DFT results

| Compound | Symmetry | Case | measured | Functional | Remark | Calculated band gap [eV] |
|---|---|---|---|---|---|---|
| AgSbSe2 | R-3m | - | AgSbSe2 (Fm-3m): band gap = 0.58 eV (298 K) | LDA (VWN) | - | 0.00 |
| ordered Ga0.25Al0.75N | #6 | Pm ordered phase, 38% dissimilar pairs | Ga0.25Al0.75N (alloy, wurtzite, P63mc): band gap = 5.25 eV (film, 300 K, deep-UV photoluminescence) | DFT (LDA) | - | 3.64 |
| indium gallium oxide (InGaO3) | #140 | at 6 GPa | InGaO3 (β-Ga2O3 type, C2/m) at ambient pressure: band gap = 3.3 eV (approximate) | PBE0@PBE | doubtful: the pseudopotential, basis or grid may have caused an error | 2.45 |
| BaSrTi2O6 | P4mm | - | BaSrTi2O6 (alloy, Pm-3m): band gap = 3.46 eV (film, optical absorption edge) | GW (G₀W₀@PBE) | - | 3.29 |
| Au-Cu-Sn compound AuCuSn2 | #164 | +1.5% uniaxial deformation along [1-100] | - | optB88-vdW | - | 0.00 |
| Na2O | Fm-3m | +2.4% biaxial strain in the (110) plane, other dimensions held | - | DFT-PBEsol | - | 1.74 |
| titanium tantalum niobium nitride (TiTa2Nb3N6) | #156 | (0001) in-plane biaxial strain of +1.6% | - | LAK | - | 0.00 |
| K10N3I | P-6m2 | - | - | DFT-PBEsol | - | 0.00 |
| Ga3PSb2 | #44 | (010) in-plane biaxial strain of -2.4% | - | WC | - | 0.18 |
| cadmium zinc sulfide (CdZn2S3) | #156 | -3.6% axial strain along [1-100] at fixed cross-section | - | revPBE+D3(BJ) | - | 1.49 |
| ReSSe | #164 | - | ReSSe (alloy, P-1): optical gap = 1.39 eV (exciton peak in optical absorption) | HSEsol | - | 0.00 |
| triiron silicide | #221 | with the lattice vectors of Fe3Ge | unstrained Fe3Si (Fm-3m): band gap = 0 eV (metallic, no gap) | DFT (LDA) | - | 0.00 |
| Pt-Zn-Sn compound Pt3Zn3Sn2 | #25 | -2.4% uniaxial deformation along [100] | - | DFT-PBEsol | - | 0.00 |
| CuZr | Cm | +2.4% biaxial strain in the (100) plane | - | DFT-PBEsol | - | 0.00 |
| iron aluminum boride (Fe3AlB) | #221 | with the lattice vectors of Fe3AlC | - | DFT-PBEsol | - | 0.00 |
| ordered Cd0.5Zn0.5O | #156 | - | - | AM05 | doubtful: so small a gap may close between the k-points | 0.08 |
| ordered AlP0.5As0.5 | #156 | - | - | GW (G₀W₀@LDA) | - | 2.22 |
| cesium lithium lutetium chloride (Cs2LiLuCl6) | #166 | +1.2% uniaxial deformation along [11-20] | - | HSE06@PBE | - | 6.81 |
| Ag3PbP7 | P21/m | - | - | HSE06@PBE | - | 1.23 |
| strontium titanium tin oxide (Sr2TiSnO6) | #87 | +3% uniaxial deformation along [110] | - | DFT-PBE | - | 2.69 |
| AlBN2 | #115 | shear strain of +3.6% between the [100] and [001] directions | - | GW (G₀W₀@PBE) | - | 4.48 |
| lithium orthogermanate | #2 | (001) in-plane biaxial strain of +2% | - | PBE0@PBE | - | 6.49 |
| Ru-Pd-Zn-Pb compound RuPdZnPb | #99 | (001) in-plane biaxial strain of +1.6% | - | DFT-PBE | - | 0.00 |
| cesium gold silver chloride (CsAuAgCl3) | #40 | - | - | hybrid DFT (HSE06) | - | 3.34 |
| Zn-Sn compound Zn5Sn | #155 | with the lattice vectors of Au5Sn | - | WC | - | 0.00 |
| Ti3TaSi8 | Cm | +2.4% uniaxial strain along [010] | - | DFT-PBEsol | - | 0.00 |
| ordered SnS1.25Se0.75 | #6 | - | SnS1.25Se0.75 (alloy, P-3m1): optical gap = 1.71 eV (300 K, piezoreflectance) | DFT-PBE | - | 0.73 |
| L21 ScAg2In | - | with the lattice vectors of ScAg2Al | - | DFT (LDA) | - | 0.00 |
| TaSbBr | - | two-dimensional crystal, with the lattice vectors of TaAsBr | - | DFT-PBE | - | 0.00 |
| 3R-WS2 | R3m | at 1.5 GPa | WS2 (3R, R3m) at ambient pressure: optical gap = 2.07 eV | HSE06@PBE | - | 1.24 |
| GeSi5C6 | #156 | - | - | HSE06@PBE | - | 2.62 |
| ordered GaP0.75As0.25 | #38 | - | GaP0.75As0.25 (alloy, F-43m): band gap = 2.12 eV (300 K, indirect, single-crystal epitaxial film, optical measurement) | GW (G₀W₀@PBE) | - | 1.87 |